First-principles data

Compound & Symmetry & System & Theory & Remark & Result & expt. \\
\hline
Hf2Nb2CN2 & Imm2 & neutral Nb vacancy (5-fold site), 35-atom cell & hybrid DFT (HSE06) & - & density of states within about 0.4 eV of the Fermi level 0.347 states/eV per atom & - \\
SrIr2SnSb & P4/nmm & As substituting for Sn, 25% As & optB88-vdW & - & density of states within about 0.4 eV of the Fermi level 0.577 states/eV per atom & - \\
ordered ZnSe$_{0.125}$Te$_{0.875}$ & P3m1, trigonal & neutral V$_\text{Zn}$ center (site 3 of 8), 48-atom cell & r²SCAN+rVV10 & doubtful: the moment doesn't fit the electron count, so bands are partly filled on this k-mesh & net spin moment of the cell 1.153 μB; largest spin moment on one atom 0.180 μB & - \\
MgAlB$_4$ & P6/mmm, hexagonal & (11$\bar{2}$0)-oriented surface, 7.6 Å film & DFT (PBEsol) & - & work function 4.7 eV & - \\
Y$_2$RuNiGa$_4$ & Amm2, orthorhombic & La$_\text{Y}$ center (next to 10 Ga and 3 Ni), 1 in 8 & DFT (PBEsol) & - & substitution energy 0.5 eV & - \\
MnRu5Al4 & P4/mmm & (110) surface, 4.2 Å film & DFT (LDA) & - & density of states within about 0.2 eV of the Fermi level 1.368 states/eV per atom; spin polarisation near the Fermi level -0.35 %; largest spin moment on one atom 2.621 μB & - \\
VHf$_2$NbO$_8$ & Cmm2, orthorhombic & - & DFT (r2SCAN) & - & density of states within about 0.4 eV of the Fermi level 0.096 states/eV per atom; spin polarisation near the Fermi level 97.30 %; largest spin moment on one atom 1.777 μB & - \\
TaZnAl$_2$ & P4/mmm, tetragonal & neutral Ta$_\text{Zn}$ center, 32-atom cell & hybrid DFT (HSE06) & - & density of states within about 0.4 eV of the Fermi level 0.310 states/eV per atom & - \\
Ta2SnO6 & C2/m & (010) surface, 7.7 Å film & DFT (PBEsol) & - & ionization energy 5.6 eV & - \\
SrBiO$_2$Cl & P2$_1$/m, monoclinic & neutral V$_\text{Cl}$ center, 30-atom cell & DFT (r2SCAN) & - & calculated widest gap near the Fermi level 2.835 eV; calculated gap between filled and empty levels 0.462 eV & undoped SrBiO2Cl (Cmcm): band gap 3.5 eV (powder) \\
CoNbGe$_2$ & P4/nmm, tetragonal & (100)-oriented surface, 12.9 Å film & MACE-MPA-0 (machine-learned potential) & - & surface energy 1.8 J/m2 & - \\
Cs$_2$KCrBr$_6$ & Fm$\bar{3}$m, cubic & (110)-oriented surface, 7.9 Å film & HSE12 & - & ionization energy 6.8 eV & - \\
Ba4La4Sb3As & Amm2 & - & DFT (r2SCAN) & - & mean distance from As to its 9 nearest neighbours 3.460 Å & - \\
tetragonal scheelite BiVO$_4$ & I4$_1$/a, tetragonal & Nb$_\text{Bi}$ center, 1 in 4 & RS-DDH & - & calculated gap between filled and empty levels 1.307 eV; net spin moment of the cell 2 μB; largest spin moment on one atom 0.760 μB & - \\
HfNbSn & I4/mmm & (100) surface, 6.0 Å film & rMS-RPBEl & doubtful: it includes the strain energy of another functional's geometry & surface energy 2.0 J/m2 & - \\
YbRhIn$_5$ & P4/mmm, tetragonal & neutral C$_\text{i}$ center, 28-atom cell, from the pure elements & MACE-MPA-0 (machine-learned potential) & - & defect formation energy 2.4 eV & - \\
Li$_4$BaAs$_2$ & R$\bar{3}$m, rhombohedral & - & r²SCAN+D3(BJ) & - & calculated widest gap near the Fermi level 0.989 eV; calculated gap between filled and empty levels 0.989 eV & - \\
Hg2Zn3S3Se2 & R3m & Br substituting for Se (site 1 of 2), 1 in 8 & hybrid DFT (HSE06) & - & calculated widest gap near the Fermi level 0.468 eV; calculated gap between filled and empty levels 0.000 eV & - \\
V$_2$FeS$_4$ & C2/m, monoclinic & - & TM & - & density of states within about 0.4 eV of the Fermi level 0.734 states/eV per atom; spin polarisation near the Fermi level -10.30 %; largest spin moment on one atom 2.641 μB & - \\
Sr$_3$Pd$_4$Sb$_4$ & Pmmm, orthorhombic & - & DFT (r2SCAN) & - & lattice constant a 4.512 Å; lattice constant b 4.632 Å; lattice constant c 13.44 Å & - \\
MnIrCoPb & Imm2, orthorhombic & - & DFT (r2SCAN) & - & longitudinal speed of sound in a polycrystal 4.033 km/s; transverse speed of sound in a polycrystal 1.914 km/s; elastic Debye temperature 257.1 K & - \\
UNi5 & F-43m & - & r²SCAN-L & doubtful: it includes the strain energy of another functional's geometry & energy of formation -0.2 eV/atom & formation enthalpy -237.2 kJ/mol (295 K, solution calorimetry in liquid aluminium) \\
α-cristobalite GeO$_2$ & P4$_1$2$_1$2, tetragonal & (100)-oriented surface, 10.0 Å film & DFT (r2SCAN) & - & ionization energy 8.6 eV & - \\
Pb4SnSe2Te3 & Cm & (010) surface, 6.7 Å film & r²SCAN+rVV10 & - & electron affinity 4.0 eV & - \\
Zr3NbAl12 & P4mm & Zn substituting for Al (site 2 of 8), 1 in 24 & r²SCAN+D3(BJ)-ATM & - & density of states within about 0.4 eV of the Fermi level 0.270 states/eV per atom & - \\
GeP & R$\bar{3}$m, rhombohedral & isolated sheet, 4 layers & r²SCAN+D3(BJ) & - & mean distance to the nearest neighbour 2.336 Å; height between the outermost atoms 27.54 Å; mean spacing of the layers 7.670 Å & - \\
BaMgIn3 & - & (100) film, about 7 Å thick, with Ga for the outermost In & DFT (LDA) & - & density of states within about 0.2 eV of the Fermi level 0.598 states/eV per atom & - \\
Mg2HfZn3 & P4/mmm & (110) surface, 8.9 Å film & hybrid DFT (HSE06) & doubtful: it includes the strain energy of another functional's geometry & surface energy 1.1 J/m2 & - \\
ordered Hf$_{1.5}$Zr$_{0.5}$V$_2$C$_3$N & Pm, monoclinic & - & DFT (r2SCAN) & - & energy of formation -1.0 eV/atom & - \\
Zr2Pd4ZnAl & P-3m1 & neutral Zr-on-Al antisite, 72-atom cell & hybrid DFT (HSE06) & - & density of states within about 0.4 eV of the Fermi level 0.468 states/eV per atom & - \\
Ta$_2$NiGe & P2$_1$/m, monoclinic & (010)-oriented surface, 5.4 Å film & hybrid DFT (HSE06) & - & electron affinity 4.1 eV & - \\
Ti2NbMoC4 & R-3m & (11-20) surface, 7.7 Å film & DFT (r2SCAN) & - & mean distance to the nearest neighbour 2.091 Å; distance between the film's outermost nuclei 6.173 Å; shortest distance between two atoms 1.998 Å & - \\